crystal  symmetry  method  result  observed
orthorhombic LaNiRu  Imma  DFT (r2SCAN)  reflectance dip wavelength 480 nm; dip reflectance 53 %  -
rhombohedral AgO8S2Sb  R-3  DFT (r2SCAN)  in-plane (ab) electron effective mass 0.64 m0; c-axis electron effective mass 0.80 m0  -
orthorhombic rubidium metaarsenite (RbAsO2)  Pbcm  hybrid DFT (HSE06)  theoretical E_gap 5.18 eV  -
monoclinic calcium stannate (CaSnO3)  P2_1/c  DFT (r2SCAN)  hydrostatic pressure coefficient of the energy gap 43.9 meV/GPa; theoretical ∂E_g/∂(ln V) -5.52 eV; theoretical hydrostatic deformation potential of the lowest direct gap (dE/d ln V) -5.39 eV; bulk modulus B 126 GPa  CaSnO3 (Pnma): bulk modulus = 167.2 GPa (powder, ultrasonic interferometry)
rhombohedral Li8LuO6  R-3  DFT (r2SCAN)  μ_0M 0.085 T; spin polarization at the Fermi level -92 %  -
rhombohedral Fe3Mn2NbO24P6  R3  r2SCAN+U  elastic tensor component C11 228 GPa; elastic tensor component C12 103 GPa; elastic tensor component C13 85.7 GPa; elastic tensor component C33 196 GPa; elastic tensor component C44 46.9 GPa; elastic tensor component C14 -1.5 GPa  -
monoclinic CoCu2Se4  C2/m  DFT (r2SCAN)  Im ε_inter at ħω = 0.5 eV 48; Im ε_inter at ħω = 0.75 eV 61; Im ε_inter at ħω = 1 eV 50; Im ε_inter at ħω = 1.25 eV 39; Im ε_inter at ħω = 1.5 eV 29; Im ε_inter at ħω = 2 eV 19  -
orthorhombic SnSr  Cmcm  DFT (r2SCAN)  free-carrier plasma energy without interband screening 2.07 eV; minimum unscreened ħω_p over polarizations 1.60 eV; position of the lowest plasmon resonance 11.15 eV; solar-weighted absorptance of an optically thick sample 58 %; visible light transmission (VLT) through a 10 nm film 26 %; hyperbolic spectral bandwidth Δ(ħω) 0.06 eV  -